Task: estimate the PBE result for wurtzite CdSe (space group P6₃mc) (-0.75% biaxial strain in the (0001) plane).
Answer: mean atomic volume 29.5 Å^3/atom
In the lab, unstrained CdSe (P63mc) shows a volume of 28.05 Å³/atom (diffraction).

Q: What does MS2 give for Ag₂CuSn (space group Pmn2₁)?
A: The calculated VBM–CBM gap is 0.00 eV.

Task: estimate the PBE result for BaBe3O4 (space group P-62c).
Answer: mean atomic volume 11.0 Å^3/atom

Q: What does PBEsol give for TlIn₂P₃ (space group P3m1) (+4.5% uniaxial strain along [1-100])?
A: The ΔE vs. the undeformed cell is 12.87 meV/atom and the uniaxial normal stress (compression negative) is 3.624 GPa.

Task: estimate the MACE-MPA-0 (machine-learned potential) result for HfMoN₂ (space group P6̄m2).
Answer: minimum optical phonon frequency ω_min at the Γ point (imaginary modes negative) -78.83 cm⁻¹

Q: What does PBEsol give for Sr₂ZrSnO₆ (space group P4/m) (+2% biaxial strain in the (001) plane, other dimensions held)?
A: The hole conductivity effective mass (directional harmonic mean) is 1.183 mₑ, the ΔE vs. the undeformed cell is 11.03 meV/atom and the average of the two in-plane principal stresses (tension taken as positive) is 6.444 GPa.

Task: estimate the PBEsol result for Li6CoCl8 (space group Fm-3m).
Answer: mean atomic volume 17.4 Å^3/atom
As measured, it has a volume of 17.99 Å³/atom (diffraction).

Task: estimate the PBE+D3(BJ) result for Hf₃S₅Se (space group P3m1).
Answer: density 6.474 g/cm³, mean NN distance 2.555 angstrom, a-axis lattice constant 3.624 angstrom and ⟨d⟩ from the Hf site to its 6 NNs 2.562 angstrom

Task: estimate the r2SCAN result for a 2D sheet of HfSn₃S₈.
Answer: mean NN distance 2.560 angstrom, vertical distance between the top and bottom atoms 2.947 angstrom, a-axis lattice constant 3.657 angstrom, b-axis lattice constant 12.74 angstrom and ⟨d⟩ from the Hf site to its 6 NNs 2.557 angstrom

Q: What does PBE0@PBE give for SnS₂ (space group Fd3̄m) (+1.6% uniaxial strain along [111], other dimensions held)?
A: The calculated lowest direct band-gap energy E_dir is 2.810 eV.
In experiments on unstrained SnS2 (CdI2 type, P-3m1), the smallest direct gap is 2.88 eV (single crystal, forbidden direct transitions, optical absorption).

Q: What does r2SCAN give for ordered Mg₀.₅Zn₀.₅Cu₃ (space group P4/mmm) (-0.8% biaxial strain in the (110) plane)?
A: The a-axis lattice constant is 3.682 angstrom, the c lattice constant is 7.276 angstrom, the density is 7.929 g/cm³, the mean NN distance is 2.557 angstrom, the shortest Cu–X distance (X in the first shell) is 2.547 angstrom and the longest Cu–neighbour distance in the first coordination sphere is 2.629 angstrom.

Task: estimate the PW91 result for SnGe3Se3Te (space group Pm).
Answer: hole conductivity effective mass (directional harmonic mean) 0.354 mₑ

Q: What does PET-MAD-S 1.6 (machine-learned potential) give for Ta6NbC7 (space group R-3m)?
A: The heat of formation is -0.73 eV atom⁻¹.

Task: estimate the r2SCAN result for cristobalite-like GeSe₂ (space group I4̄2d) (remark: doubtful: it includes the strain energy of another functional's geometry).
Answer: energy per atom referenced to the Fdd2 structure 0.450 meV/atom

Task: estimate the PBE result for 24R-SiC (space group R3m) (+2.4% biaxial strain in the (10-10) plane).
Answer: ΔE vs. the undeformed cell 19.14 meV/atom and average of the two in-plane principal stresses (tension taken as positive) 11.77 GPa

Task: estimate the PBEsol result for PtMoTe₄ (space group P3̄m1) (remark: doubtful).
Answer: density of electronic states g(E) within roughly 0.2 eV on either side of the Fermi level 0.530 states/eV per atom